Simulation summary

Formula & Symmetry & System & measured & Functional & Result \\
\hline
Ge4Si7C & P3m1 & - & - & HSE & calculated band-gap energy 0.0 eV \\
eta-AuSn$_{4}$ & Ccce & (001)-plane biaxial strain: +1% & unstrained AuSn4 (Aea2): volume = 24.84 Å³/atom (diffraction) & GGA-PBEsol & V/N 25 Å³ per atom \\